With PBEsol, we obtain for tetragonal scandium hafnium niobium germanide Sc$_2$HfNbGe$_2$ (P$\bar{4}$m2) a volume of 19.2 Å³ per atom.

Calculations on orthorhombic HgCdSeTe (I2$_1$2$_1$2$_1$) with r2SCAN yield a volume of 32.2 Å³ per atom.

With HSE06, we obtain for hexagonal silver copper gallium oxide AgCuGa$_2$O$_4$ (P$\bar{6}$m2) a volume of 11.5 Å³ per atom.

Calculations on Cu4Sn2S2TeSe3 (P1) with MACE-MPA-0 (machine-learned potential) yield a volume of 23.6 Å³ per atom.

Calculations on orthorhombic Ti$_2$CSi (Imm2) with r2SCAN yield a volume of 12.3 Å³ per atom.

With SCAN+rVV10, we obtain for tetragonal lanthanum osmium silicide LaOsSi$_3$ (I4mm) (ε$_{biax}$ = -2% in the (001) plane) a volume of 17.6 Å³ per atom.

Calculations on L21 AlRu$_2$Nb with PBEsol yield a volume of 14.4 Å³ per atom. In experiments on it, the volume is 14.43 Å³/atom (diffraction).

Calculations on tetragonal SnSiO$_4$ (I$\bar{4}$) (-1.2% strain applied along the [100] axis) with N12 yield a volume of 18.5 Å³ per atom.

With LDA+SOC, we obtain for trigonal sodium thorium phosphide Na$_2$ThP$_2$ (P$\bar{3}$m1) (+4.5% strain applied along the [0001] axis) a volume of 23.9 Å³ per atom.

Calculations on tetragonal NaHS (I4mm) with PET-MAD-S 1.6 (machine-learned potential) yield a volume of 18.6 Å³ per atom.

Calculations on rhombohedral beryllium zinc telluride BeZnTe$_2$ (R3m) (ε$_{biax}$ = -1.2% in the (0001) plane) with r2SCAN yield a volume of 25.2 Å³ per atom.

Calculations on tetragonal magnesium titanium zirconium carbide MgTiZr$_2$C (P4/mmm) with PBEsol yield a volume of 17.6 Å³ per atom.

Calculations on orthorhombic scandium aluminum nitride ScAl$_3$N$_4$ (Amm2) (at 2 GPa) with PBEsol yield a volume of 11.3 Å³ per atom.

Calculations on monoclinic indium aluminum gallium telluride In$_2$AlGaTe$_4$ (C2) with PET-MAD-S 1.6 (machine-learned potential) (remark: doubtful: it relaxed to a cell whose proportions differ from the given one's by over 8%) yield a volume of 33.2 Å³ per atom.

Calculations on tetragonal V-Co-Zn compound VCo$_2$Zn (P4/mmm) with PBEsol yield a volume of 11.3 Å³ per atom.

With PBEsol, we obtain for tetragonal hafnium tantalum tungsten silicide Hf$_4$TaW$_3$Si$_4$ (I$\bar{4}$2m) (ε$_{biax}$ = -1.5% in the (001) plane) a volume of 16.4 Å³ per atom.